Within HISS, HgSeTe2Zn2 (No. 44) (-0.5% [010] uniaxial strain) is found to have an average volume per atom of 28.4 Å³ per atom.

NiCuGe (Amm2) was studied in DFT-r2SCAN, where its N(E) within ~0.2 eV of EF equals 0.507 states/eV per atom.

Within DFT-HSE06, L21 AlCo2Fe (-3.6% [001] uniaxial strain) is found to have a N(E) within ~0.2 eV of EF of 0.278 states/eV per atom, a spin polarisation of the electronic states near the Fermi level of 2.82 %, a highest spin magnetic moment among all atomic sites of 3.163 μB, an energy relative to the unstrained structure of 9.796 meV per atom and a σ (uniaxial, tension positive) of -8.095 GPa. As measured, CoFe0.5Al0.5 (Pm-3m) has an ordered moment of 2.68 μB (film, 10 nm, for Fe, 300 K, XMCD sum rules).

Within M06-2X, CsH (No. 160) is found to have a calculated smallest valence-to-conduction band gap at the same k-point of 5.101 eV. Experiment gives CsH (Fm-3m) a band gap of 4.4 eV (at zero pressure).

Tl3InP2Bi2 (C2) was studied in DFT-PBEsol, where its N(E) within ~0.2 eV of EF equals 0.099 states/eV per atom.

Within DFT-HSE06, LiIr2 (Fd-3m) is found to have a Hill-averaged Poisson ratio of 0.367, a longitudinal wave velocity of the polycrystalline aggregate of 4.352 km s⁻¹, a S-wave velocity of the polycrystalline material of 1.996 km s⁻¹ and a θD from the mean sound velocity of 267.2 K.

AgLiO6Ta2 (No. 146) was studied in DFT-PBEsol, where its calculated energy band gap equals 2.27 eV.

Within TPSS, Mo6ZnSi (Pm-3) is found to have a N(E) within ~0.2 eV of EF of 0.437 states/eV per atom.

Within DFT-PBEsol, NaCoO2 (P4/nmm) (remark: not the ground state) is found to have a ΔEf of -1.07 eV atom⁻¹.

Cu2InSScSe3 (No. 1) was studied in optB88-vdW, where its calculated energy band gap equals 0.90 eV.

ordered BiClI1.5Br0.5 (No. 1) was studied in PET-OMat-S+D3(BJ) (machine-learned potential) (remark: without LO-TO splitting), where its maximum zone-center phonon frequency (no LO-TO splitting) equals 203 cm-1.

Within GW (G0W0 from r2SCAN), Ba2O6SnZr (No. 225) is found to have a calculated smallest valence-to-conduction band gap at the same k-point of 6.231 eV. Measurements on BaZr0.5Sn0.5O3 (alloy, Pm-3m) find a band gap of 4.2 eV (UV-vis diffuse reflectance at room temperature).

HfPt3S8 (No. 164) was studied in r2SCAN+D3(BJ), where its CBM effective mass equals 0.60 m_e.

Mn3Si (No. 225) (-1.2% [001] uniaxial strain) was studied in WC, where its N(E) within ~0.2 eV of EF equals 1.043 states/eV per atom, its mean Fermi velocity ⟨vF⟩ equals 1.786 10⁵ m/s, its spin polarisation of the electronic states near the Fermi level equals 65.00 % and its highest spin magnetic moment among all atomic sites equals 2.079 μB. Experimentally, unstrained Mn3Si (Heusler type, Fm-3m) has an ordered moment of 2 μB (for Mn, Mn I site, approximate).

Within MACE-MPA-0 (machine-learned potential), SnSi2 (Imma) (-1.5% biaxial strain in the (001) plane) is found to have an average volume per atom of 24.4 Å³ per atom.

ordered Zn0.5Cd0.5Se (No. 8) was studied in LDA+U, where its calculated energy band gap equals 0.98 eV. In the lab, Zn0.5Cd0.5Se (alloy, F-43m) shows a band gap of 2.1 eV (experimental value quoted from Adachi's 2009 compilation).

Pt3SSe2Te3 (No. 156) was studied in rev-vdW-DF2 (remark: doubtful), where its N(E) within ~0.2 eV of EF equals 0.319 states/eV per atom.

Within OFR2, ordered Zr0.25Ti0.75S2 (No. 166) (remark: doubtful: the gap is so narrow that the bands may be inverted) is found to have a CBM effective mass of 0.54 m_e.

Within DFT-PBEsol, MgAgAs (P4/nmm) (remark: without LO-TO splitting) is found to have a maximum zone-center phonon frequency (no LO-TO splitting) of 245 cm-1.

Within DFT-PBEsol, Li3Lu2Pt3ScSi3 (No. 44) is found to have an average volume per atom of 15.2 Å³ per atom.

CaCdMgZn2 (No. 119) was studied in rVV10, where its average volume per atom equals 22.5 Å³ per atom.

Within DFT-PBEsol, Cu2SiSr (No. 194) is found to have an intrinsic resistivity at 300 K of 14.6 uOhm cm.

Within MACE-MPA-0 (machine-learned potential), CaO4Sc2 (No. 11) (remark: without LO-TO splitting) is found to have a maximum zone-center phonon frequency (no LO-TO splitting) of 588 cm-1.

Within DFT-PBEsol, Ni2SbSn (No. 187) (+2.4% (0001) biaxial strain) is found to have an average volume per atom of 17.2 Å³ per atom.